Computed values

We ran SevenNet-l3i5 (machine-learned potential) on the (112̄0) surface plane of hexagonal-diamond germanium (space group P6₃/mmc, hexagonal) (slab thickness 4.1 Å, H-passivated) and found that its surface energy relative to the bulk and H2 molecules is 0.393 J/m².

We ran PBEsol on neutral Y_Nb (site 1 of 2) in LaNb₂O₈Y (space group C2, monoclinic) (calculated in a cell of 24 atoms) and found that its net spin moment of the cell is 2 μB and its largest spin moment on one atom is 0.317 μB.

We ran r2SCAN on neutral Arᵢ in PdPtTe₄ (space group P2₁/c, monoclinic) (24-atom supercell, referenced to the pure elements) (remark: doubtful) and found that its formation energy is 4.83 eV.

When AsGaInP (space group R3m, rhombohedral) is calculated with PBE, the volume is 25.1 Å³ per atom.

When Ag_Ru in Al₂NiRu (space group P4/mmm, tetragonal) (sublattice concentration 1/8) is calculated with PBE, the lattice constant a is 3.005 Å, the lattice constant c is 5.761 Å, the mean distance from the doped site to its 14 nearest neighbours is 2.784 Å and the change in volume per atom is 0.809 %.

When Pd (palladium) (space group I4/mmm, tetragonal) (at a (001) biaxial strain of +1%) is calculated with r2SCAN (remark: doubtful), the density of states within about 0.4 eV of the Fermi level is 1.550 states/eV per atom.

When the (112̄0) surface plane of wurtzite magnesium selenide (8.4 Å thin film) is calculated with optB88-vdW, the electron affinity is 3.47 eV.

When the (010) surface of MoP2 (space group Cmc21) (16.7 Å film) is calculated with PBE (remark: doubtful: it includes the strain energy of another functional's geometry), the surface energy is 1.31 J/m².

When the (112̄0) surface plane of AlBN₂ (space group P3m1, trigonal) (5.7 Å thin film) is calculated with HSE06, the calculated smallest direct gap is 3.449 eV.

We ran LDA on the (101̄0) surface plane of ordered In₀.₅Al₀.₅As (space group P3̄m1, trigonal) (13.3 Å thin film) (remark: doubtful: it includes the strain energy of another functional's geometry) and found that its surface energy is 0.80 J/m².

When neutral V_P (next to 3 W) in Cl₂MoP₂W (space group P3m1, trigonal) (24-atom supercell, referenced to the pure elements) is calculated with PET-OMat-S (machine-learned potential) (remark: doubtful: it includes the strain energy of another functional's geometry), the formation energy is 1.80 eV.

When ordered Ta₀.₂₅Nb₀.₇₅ (space group Fm3̄m, cubic) is calculated with PBE, the density of states within about 0.4 eV of the Fermi level is 1.384 states/eV per atom, the highest zone-centre vibration of the computed cell is 202.9 cm⁻¹ and the energy of mixing from Nb and Ta in the Im-3m structure is -1.815 meV/atom.

We ran PBE on BaMg2Al2 (space group Cm) and found that its density of states within about 0.4 eV of the Fermi level is 0.557 states/eV per atom.

When a 2D form of S₃SeSnV (space group P2₁/m, monoclinic) (2 layers thick) is calculated with r2SCAN, the magnetic moment is 0.16 μB per atom.

We ran LDA on cubic AgCl₆Rb₂Sb and found that its formation energy is -1.43 eV per atom.

We ran PBEsol on AlB₆Mg₂ (space group Cmmm, orthorhombic) and found that its calculated band gap is 0.00 eV.

We ran PBE on ScInAl2O6 (space group R3) and found that its energy of mixing from InAlO3 and ScAlO3 in the R32 structure is 0.054 meV/atom.

When CoFe₃Ni₂ (space group Pmmm, orthorhombic) is calculated with PET-OMat-S (machine-learned potential), the volume is 11.2 Å³ per atom.

When HfLi₄O₆Zr (space group C2, monoclinic) is calculated with PBE, the energy of mixing from Li2ZrO3 and Li2HfO3 in the C2/c structure is 0.153 meV/atom.

When Au₂Cu₃PdSn₆ (space group R3, rhombohedral) is calculated with PET-MAD-S 1.6 (machine-learned potential), the volume is 20.4 Å³ per atom.

We ran revPBE+D3 on neutral Liᵢ in Al₃As₂P (space group C222, orthorhombic) (calculated in a cell of 24 atoms) and found that its calculated widest gap near the Fermi level is 1.277 eV and its calculated gap between filled and empty levels is 0.000 eV.

When a (112̄0) surface slab of CrB₂ (chromium diboride) (t ≈ 7 Å, outermost Cr atoms replaced with W) is calculated with PBEsol, the work function is 5.18 eV.

When PdSe2 (distorted pyrite-type orthorhombic, Pbca) is measured, the density is 6.77 g/cm³. We ran PBE on pyrite-type palladium diselenide and found that its lattice constant a is 6.268 Å, its density is 7.129 g/cm³, its mean distance to the nearest neighbour is 2.502 Å and its shortest distance between two atoms is 2.439 Å.

We ran rev-vdW-DF2 on Ge₂S₅Sc₂ (space group P3̄m1, trigonal) and found that its calculated band gap is 0.97 eV.

When neutral V_Zn in spinel zinc gallate (space group Fd3̄m, cubic) (calculated in a cell of 28 atoms) is calculated with WC, the net spin moment of the cell is 2 μB and the largest spin moment on one atom is 0.475 μB.

When ZnIn2Se4 (I-42m) is measured, the band gap is 2.0 eV (film, 295 K, optical absorption). When Si substituting for In in defect stannite ZnIn2Se4 (space group I-42m) (25% Si) is calculated with PBEsol, the calculated widest gap near the Fermi level is 0.512 eV and the calculated gap between filled and empty levels is 0.000 eV.

Experimentally, bulk YTaO4 (C2/c) has an optical gap of 5.0 eV (single crystal, absorption edge from Tauc plots of polarized transmittance). When the (100) surface plane of YTaO₄ (yttrium tantalate) (space group P2₁, monoclinic) (15.3 Å thin film) is calculated with HSE06@PBE, the calculated smallest direct gap is 4.801 eV.

When a neutral Se vacancy in Mg2Zn2S3Se (space group P3m1) (32-atom cell) is calculated with PBEsol, the mean outward shift of the defect site's first shell of neighbours is -0.255 Å and the largest shift of a host atom is 0.673 Å.

When the (010) surface of NbWB2 (space group Amm2) (9.6 Å film) is calculated with PBEsol, the work function is 4.50 eV.

We ran PBEsol on the (110) surface plane of chalcopyrite copper aluminum disulfide (9.4 Å thin film) and found that its ionization energy is 5.60 eV.

We ran LDA on a sheet of NbSe2 (space group P63/mmc) (1 layer) and found that its formation energy is -0.83 eV per atom.

When neutral Fᵢ in CuLa₄LiO₈ (space group Cmmm, orthorhombic) (28-atom supercell, referenced to the pure elements) is calculated with LDA, the formation energy is -1.54 eV.